Simulation summary

PBEsol gives MoAlSi(0001) (P3<sub>2</sub>12) (6.6 Å thick) a mean NN distance of 2.567 Å, a vertical distance between the film's topmost and bottommost nuclei of 4.574 Å and a smallest interatomic separation of 2.489 Å.
HSE06@PBE predicts that a neutral Ge vacancy (site 1 of 2) in HfZrGe2O8 (I-4) (24-atom cell) has a calculated maximum bandgap in the neighbourhood of the Fermi energy of 3.387 eV, a calculated energy of the lowest unoccupied state relative to the highest occupied state of 2.075 eV, a net μ<sub>spin</sub> per cell of 4 Bohr magnetons and a maximum site-projected spin moment of 0.449 Bohr magnetons.
r²SCAN predicts that Fe substituting for Co (6-fold site) in Co3S4 (I41/amd) (1 in 12) has a cell parameter a of 6.701 Å, a lattice parameter c of 9.463 Å, an average distance from the dopant site to its 6 nearest neighbors of 2.303 Å and a ΔV/V (per-atom volumes) of 7.325 %.
LDA gives Sb at the Te position (SbTe) (site 1 of 4) in MoTe<sub>4</sub>Br (P-1) (substituted fraction x = 1/16) a calculated maximum bandgap in the neighbourhood of the Fermi energy of 0.595 eV and a calculated energy of the lowest unoccupied state relative to the highest occupied state of 0.000 eV.
PET-OMat-S (machine-learned potential) gives cubic VFeSb(1 1 0) (6.1 Å thick) a γ<sub>surf</sub> of 1.67 J m⁻².
PBEsol gives an ultrathin sheet of InSbTe<sub>2</sub>Se a cell parameter a of 4.165 Å, a unit-cell parameter b of 7.197 Å, a mean NN distance of 2.910 Å, a thickness excluding van der Waals radii of 6.756 Å, a mean separation ⟨d⟩ between selenium and its 3 closest neighbors of 2.970 Å and a mean separation ⟨d⟩ between tellurium and its 3 closest neighbors of 2.899 Å.
PBEsol predicts that Fe<sub>2</sub>CoPd(1 1 0) (P4/mmm) (3.8 Å thick) (remark: doubtful) has a spin polarisation of the electronic states near the Fermi level of -59.61 %.
HSE06@PBE gives ZnSiO<sub>3</sub>(1 0 0) (C2/m) (11.8 Å thick) a calculated band-gap energy of 3.31 eV.
PBE gives TaC (I4/mmm) (-2% biaxial strain in the (001) plane) (remark: doubtful: the k-mesh, or the interpolation on it, may be too coarse) a density of electronic states g(E) within roughly 0.4 eV on either side of the Fermi level of 0.305 states/eV per atom.
PBEsol gives FeB-type LaSi(0 1 0) (4.0 Å thick) a mean NN distance of 2.675 Å, a vertical distance between the film's topmost and bottommost nuclei of 2.131 Å and a smallest interatomic separation of 2.363 Å.
PET-OMat-S (machine-learned potential) gives CoNi<sub>2</sub>Fe (P4/mmm) a cell volume per atom of 11.0 Å³/atom.
LDA gives an ultrathin sheet of BN (P-6m2) (4 layers thick) a cleaving energy of 0.16 J m⁻².
PBEsol gives a neutral As interstitial in Ni2AsSb (P-6m2) (32-atom cell) a density of electronic states g(E) within roughly 0.4 eV on either side of the Fermi level of 0.538 states/eV per atom.
LDA predicts that ordered WSe<sub>0.25</sub>Te<sub>1.75</sub> (Pm) (remark: doubtful: it includes the strain energy of another functional's geometry) has an enthalpy of formation of -0.06 eV per atom.
rigid-ion Morse (force field) gives the (001) surface of clinopyroxene MgGeO3 (C2/c) (10.2 Å film) a γ<sub>surf</sub> of 1.43 J m⁻².
WC gives TiNiSi<sub>2</sub>(1 0 0) (Pmn2<sub>1</sub>) (9.5 Å thick) (remark: doubtful: it includes the strain energy of another functional's geometry) a γ<sub>surf</sub> of 1.56 J m⁻².
PBE predicts that hcp Fe(10-10) (P6<sub>3</sub>/mmc) (17.0 Å thick) (remark: doubtful) has a mean NN distance of 2.391 Å, a vertical distance between the film's topmost and bottommost nuclei of 15.41 Å and a smallest interatomic separation of 2.364 Å.
PBEsol gives Y2TaNbO8 (C2) a bulk elastic modulus of 160 GPa.
r²SCAN+rVV10 gives an ultrathin sheet of γ-HAlO<sub>2</sub> (Cmc2<sub>1</sub>) (3 layers thick) an electron affinity of 0.86 eV.
PBE predicts that InGaO<sub>3</sub>(0001) (R-3) (14.3 Å thick) has a γ<sub>surf</sub> of 1.01 J m⁻².
PET-OMAD-S+D3(BJ) (machine-learned potential) predicts that wurtzite GaAs (P63mc) has a cell volume per atom of 22.0 Å³/atom. In the lab, GaAs (F-43m) shows a volume of 22.59 Å³/atom (diffraction).
PBE+D3 gives Li<sub>2</sub>ZnSi<sub>3</sub> (Cm) a density of electronic states g(E) within roughly 0.4 eV on either side of the Fermi level of 0.164 states/eV per atom.
PBEsol gives the (100) surface of TiGeSi (Fdd2) (6.2 Å film) (remark: doubtful: it includes the strain energy of another functional's geometry) a γ<sub>surf</sub> of 2.07 J m⁻².
HSE06@PBE predicts that zinc-blende SnC(1 1 0) (3.6-Å-thick slab passivated with hydrogen) has an electron affinity of 1.74 eV.
PBEsol gives HfTa<sub>4</sub>C<sub>5</sub>(1 0 0) (C2/m) (9.1 Å thick) a γ<sub>surf</sub> of 3.96 J m⁻².
PET-OMat-S (machine-learned potential) predicts that Nb4CN2 (I-4m2) has a cell volume per atom of 12.4 Å³/atom.
r²SCAN predicts that neutral interstitial H (H<sub>i</sub>) in NbSi<sub>2</sub> (P3<sub>2</sub>12) (27-atom host supercell) (remark: doubtful: the average over energy may be far from the value at the Fermi level itself, and can even change the other way) has a density of electronic states g(E) within roughly 0.4 eV on either side of the Fermi level of 0.290 states/eV per atom.
r²SCAN+rVV10 predicts that Ag<sub>3</sub>Cu<sub>3</sub>In<sub>2</sub> (Pmm2) (remark: doubtful: it includes the strain energy of another functional's geometry) has an enthalpy of formation of 0.18 eV per atom.
HSE03 gives PbSnSe<sub>2</sub> (R-3m) a calculated maximum bandgap in the neighbourhood of the Fermi energy of 0.246 eV and a calculated energy of the lowest unoccupied state relative to the highest occupied state of 0.246 eV.
PBE predicts that P substituting for Ge (site 1 of 3) in Sn5SiGe6 (P31m) (1 in 18) has a calculated energy of the lowest unoccupied state relative to the highest occupied state of 0.000 eV.
SevenNet-0 (machine-learned potential) predicts that ordered CdSe<sub>0.25</sub>S<sub>0.75</sub> (P-43m) has a Hill-averaged shear modulus G<sub>H</sub> of 12.01 GPa, a Hill Young's modulus E<sub>H</sub> of 33.24 GPa and an energy of mixing ΔE<sub>mix</sub> (reference states: CdS and CdSe, both in space group F-43m) of 2.984 meV atom⁻¹.
PBEsol predicts that Na<sub>8</sub>TiSn<sub>3</sub>O<sub>12</sub> (C2) has a cell volume per atom of 11.9 Å³/atom.